Computed values

[PET-OMat-S (machine-learned potential)] Au-Li compound AuLi [#221], using the PdLi cell parameters (remark: without LO-TO splitting): highest zone-center phonon frequency = 404 cm⁻¹
[DFT (PBEsol)] SnCSi [#156]: density = 4.873 g/cm³, mean distance to the nearest neighbour = 2.071 Å, lattice constant a = 3.667 Å, lattice constant c = 18.58 Å, mean distance from the C site to its 4 nearest neighbours = 2.133 Å
[DFT (PBE)] manganese palladium antimonide MnPd2Sb [#123], spin polarisation off: volume = 15.5 Å³ per atom [lab value: MnPd2Sb (Fm-3m): volume = 16.57 Å³/atom (diffraction)]
[HSE06@PBE] cesium tantalum oxide Cs3TaO8 [#121], (110) biaxial strain, ε = +3%: computed smallest direct gap = 5.442 eV
[WC] Sr2HfPbO6 [P4/mmm] (remark: doubtful: it includes the strain energy of another functional's geometry): formation energy = -2.53 eV per atom
[PET-OMAD-S (machine-learned potential)] zirconium tantalum carbide ZrTaC2 [#25]: formation energy = -0.21 eV per atom
[DFT (PBE)] In5As3Sb2 [#160]: formation energy = -0.17 eV per atom
[r2SCAN meta-GGA] ScAlN2 [Pna21]: computed smallest direct gap = 3.062 eV